With DFT-r2SCAN, we obtain for Cu6IrO8 in P-1 a shear modulus of 43 GPa and a Young's modulus of 115 GPa. With DFT-r2SCAN, we obtain for the (110) surface of orthorhombic NiAcC$_{2}$ in Pmc2$_{1}$ (spin-unpolarized) a surface energy of 0.96 J/m2. With the study of adsorption in HSE06 (starting from r2SCAN's structures), we obtain for the (011) surface of orthorhombic ordered Hf$_{0.5}$Zr$_{0.5}$O$_{2}$ in Pmma an adsorption energy of F by HSE06 of 1.95 eV. With DFT-PBEsol, we obtain for the (10-1) surface of monoclinic Ca$_{2}$C$_{3}$N$_{2}$ in C2/m a surface energy of 0.43 J/m2. With DFT-HSE06, we obtain for chalcopyrite GaAlAs2 in I-42d a volume of 22.9 Å³/atom. With DFT-PBEsol, we obtain for Hf2NbRh2B3 in Cmcm a shear modulus of 107 GPa and a Young's modulus of 279 GPa. Calculations on the (10-17) surface of rhombohedral Al$_{4}$Pt$_{3}$Mg in R-3m with DFT-r2SCAN yield a surface energy of 1.35 J/m2. Calculations on rhombohedral Ti$_{2}$AgLaO$_{6}$ in R32 with DFT-r2SCAN yield a calculated band gap of 1.78 eV. Calculations on orthorhombic Fe$_{2}$As in Amm2 with DFT-r2SCAN yield a volume of 13.3 Å³/atom. When Fe2As (P4/nmm) is measured, the volume is 13.10 Å³/atom (diffraction). With DFT-r2SCAN, we obtain for monoclinic ordered Mg$_{0.2}$Cd$_{0.8}$O in C2/m an electronic permittivity by r2SCAN of 5.17. With DFT-r2SCAN, we obtain for NiPdCuIn in Pmmm a formation energy of -0.22 eV/atom. Calculations on the (001) surface of La3GeC in Pnma with DFT-r2SCAN yield a surface energy of 0.84 J/m2. With DFT-r2SCAN, we obtain for the (11-20) surface of rhombohedral Ag$_{16}$Ba$_{2}$Li in R3m a surface energy of 0.79 J/m2. Calculations on monoclinic AlGaAgLiO$_{4}$ in Pc with DFT-HSE06 yield a volume of 12.0 Å³/atom. With DFT-r2SCAN, we obtain for the (10-10) surface of delta′-NbN in P63/mmc a work function of 3.66 eV. Experimentally, NbN (phase not stated) has a work function of 3.92 eV. Calculations on monoclinic SnCs$_{2}$Se$_{2}$S in C2/m with r2SCAN+rVV10 yield a shear modulus of 6 GPa and a Young's modulus of 17 GPa. Calculations on the (001) surface of tetragonal Ga$_{4}$ZnCd$_{2}$Cu$_{4}$Na in P4/mbm with DFT-r2SCAN yield a work function of 3.66 eV. With DFT-r2SCAN, we obtain for Sr3Si2C12 in P-6m2 a bulk modulus of 122 GPa. With r2SCAN+rVV10, we obtain for W(NH3)O3 in Pc a formation energy of -1.40 eV/atom. With the study of a defect in DD-RSH-CAM (with r2SCAN's lattice and size correction), we obtain for $\mathrm{N_{O}}$ in hexagonal Al$_{2}$BaO$_{4}$ in P6$_{3}$22 a defect's donor level by DD-RSH-CAM, below the conduction-band bottom of 4.75 eV, a defect's acceptor level by DD-RSH-CAM, above the valence-band top of 4.55 eV and a defect's deepest level by DD-RSH-CAM, from the nearer band edge of 3.30 eV. Calculations on hexagonal Ga$_{2}$Th in P6/mmm (spin-unpolarized) with r2SCAN+rVV10 yield a density of 9.37 g/cm³, a cohesive energy of 4.88 eV/atom and a states at Fermi level of 0.193 per eV per atom. Calculations on monoclinic Ir$_{15}$Os$_{3}$W$_{14}$ in Pm with DFT-r2SCAN yield a magnetic moment of 0.00 μB/atom. Calculations on Cr2Zr2SiO12 in Pbcn with DFT-r2SCAN yield a magnetic moment of 0.00 μB/atom. With r2SCAN, against HSE06's band edges, we obtain for $\mathrm{V_{O}}$ in cubic ZrHfBa$_{2}$O$_{6}$ in Fm-3m a O vacancy's donor level below the conduction-band bottom of 0.68 eV and a defect's deepest level, from the nearer band edge of 1.59 eV.